Simulation summary

Crystal & Space group & System & observed & Theory & Remark & Result \\
\hline
CrCo2Zn & Fm-3m & - & - & PBEsol & - & ΔE$_f$ 0.07 eV/atom \\
K2Pb2S3 & C2/m & - & - & r2SCAN+rVV10 & - & ΔE$_f$ -0.96 eV/atom \\
AlGa$_3$P$_3$Sb & R3m, #160 & - & - & HSE06 & - & ΔE$_f$ -0.43 eV/atom \\
MgCd2HgTe4 & P-42m & at 3 GPa & - & PBEsol & without LO-TO splitting & ω$_{max}$(Γ) 275 cm^-1 \\
TaRuAs & F-43m & +3% biaxial strain in the (111) plane, other dimensions held & - & SCAN & - & calculated E$_{gap}$ 0.26 eV \\
SnY$_2$S & R-3m, #166 & constrained to the Y$_2$GeS lattice & - & PBEsol & - & DOS within ~0.2 eV of E$_F$ 0.488 states/eV per atom; mean Fermi velocity ⟨v$_F$⟩ 3.648 10⁵ m/s \\
CdMgSe$_2$ & P4/mmm, #123 & - & - & rev-vdW-DF2 & - & lowest zone-center optical phonon frequency (negative if imaginary) 50.44 cm^-1 \\
CdZn4S4Se & I-4m2 & - & - & HSE06 & - & electron band mass 0.18 mₑ \\
chalcopyrite BeSiP$_2$ & - & - & - & PET-OMAD-S (machine-learned potential) & - & polycrystalline shear modulus in the Voigt-Reuss-Hill approximation 62.47 GPa; modulus of elasticity (Hill average) 153.3 GPa; elastic stiffness c11 151.7 GPa; elastic stiffness c12 62.21 GPa; elastic stiffness c13 64.30 GPa; elastic stiffness c33 156.3 GPa \\
CdPbBr$_2$I$_2$ & C2/m, #12 & - & - & r2SCAN+rVV10 & doubtful & hole conductivity effective mass (directional harmonic mean) 0.901 mₑ \\
TaNbCSn & P-3m1, #164 & constrained to the VNbCSn lattice & - & r2SCAN+SOC & - & calculated E$_{gap}$ 0.00 eV \\
ZnTe & F-43m & -1.5% biaxial strain in the (001) plane & - & bond-order (force field) & - & energy relative to the unstrained structure 2.713 meV atom⁻¹; mean in-plane stress (negative in compression) -1.076 GPa \\
c-BN & - & - & band gap = 6.4 eV (zincblende, 300 K) & GW (G0W0@PBE) & - & calculated E$_{gap}$ 6.03 eV \\
MoFr$_2$OI$_5$ & I4mm, #107 & - & - & MN15-L & not the ground state & net magnetization 0.11 μB/atom \\
CuC$_2$N$_3$ & Cmcm, #63 & - & highest zone-centre phonon = 2294 cm⁻¹ (powder, Raman and infrared spectroscopy) & r2SCAN+D3(BJ) & without LO-TO splitting & ω$_{max}$(Γ) 2439 cm^-1 \\
CdCu$_2$GeSSe$_3$ & Cm, #8 & - & - & LDA & - & ΔE$_f$ -0.29 eV/atom \\
SrCu2GeP & I4mm & - & - & BEEF-vdW & - & DOS within ~0.2 eV of E$_F$ 0.244 states/eV per atom \\
ScSi & Pnma, #62 & - & - & PET-OMAD-S (machine-learned potential) & - & volume per atom 17.6 A^3/atom \\
BGa4P4Sb & R3m & - & - & LDA & - & DOS within ~0.2 eV of E$_F$ 0.116 states/eV per atom \\
Zn2Sn2SbP3 & C2 & - & - & PET-OMAD-S (machine-learned potential) & - & shear sound speed (polycrystalline) 2.494 km/s; Debye temperature (elastic) 286.5 K \\
cubic perovskite CsMgCl3 & Pm-3m & - & - & PBEsol & - & volume per atom 25.4 A^3/atom \\
Ta2V4C3N3 & P3m1 & - & - & PBEsol & - & lowest zone-center optical phonon frequency (negative if imaginary) 65.36 cm^-1; basal-plane ρ$_e$-ph at room temperature 41.34 uOhm cm; c-axis electron-phonon resistivity at room temperature 78.16 uOhm cm; λ$_e$-ph 0.629; 300 K electron mean free path 2.556 nm \\
WNb2Al & P4/mmm & - & - & r2SCAN & - & DOS within ~0.2 eV of E$_F$ 0.645 states/eV per atom; mean Fermi velocity ⟨v$_F$⟩ 3.216 10⁵ m/s; free-carrier plasma energy averaged over all directions 3.792 eV; in-plane Drude plasma frequency 4.128 eV; Drude plasma energy ħω_p along the c axis 3.009 eV; orientationally averaged ρλ figure of merit 13.92 10⁻¹⁶ Ω m² \\
SrZnO2 & R-3m & - & SrZnO2 (Pnma): band gap = 3.95 eV (nanostructure, optical absorption edge) & DD-RSH-CAM+SOC & - & calculated minimum vertical band gap 6.149 eV \\
Ga4Sb3P & P-43m & -4.5% uniaxial strain along [111] & - & r2SCAN & - & a-axis lattice constant 5.912 Å; D$_{calc}$ 5.436 g/cm³; average distance from each atom to its closest neighbor 2.472 Å; shortest center-to-vertex distance in the Sb coordination polyhedron 2.576 Å; distance from antimony to the furthest atom in its first coordination sphere 2.628 Å; average Poisson strain 0.951 % \\
Pt$_{10}$WMo & C2/m, #12 & - & - & PBEsol & - & longitudinal wave velocity of the polycrystalline aggregate 4.572 km/s; shear sound speed (polycrystalline) 2.246 km/s; Debye temperature (elastic) 304.2 K \\
GaAgZr$_2$ & P4/mmm, #123 & - & - & SOGGA & - & incompressibility 121 GPa \\
Cd$_6$S$_4$TeSe & Cm, #8 & - & - & PET-OMAD-S (machine-learned potential) & - & shear sound speed (polycrystalline) 1.739 km/s; Debye temperature (elastic) 195.3 K \\
RuIrTiGe & I-4m2, #119 & - & - & PET-OMat-S (machine-learned potential) & - & polycrystalline shear modulus in the Voigt-Reuss-Hill approximation 79.38 GPa; modulus of elasticity (Hill average) 212.7 GPa; elastic stiffness c11 295.1 GPa; elastic stiffness c12 194.7 GPa; elastic stiffness c13 175.5 GPa; elastic stiffness c33 306.3 GPa \\
AsOF & Pna2$_1$, #33 & - & - & r2SCAN+D3(BJ) & doubtful: two programs disagree under rVV10 & a-axis lattice constant 5.962 Å; unit cell dimension b 7.776 Å \\
InScSe$_3$ & P2$_1$/m, #11 & - & - & PBEsol & - & volume per atom 26.7 A^3/atom \\
Zn$_2$HgMg$_2$O$_5$ & R3m, #160 & under 6 GPa & - & CHGNet 0.3.0+D3(BJ) (machine-learned potential) & - & lowest zone-center optical phonon frequency (negative if imaginary) -29.81 cm^-1 \\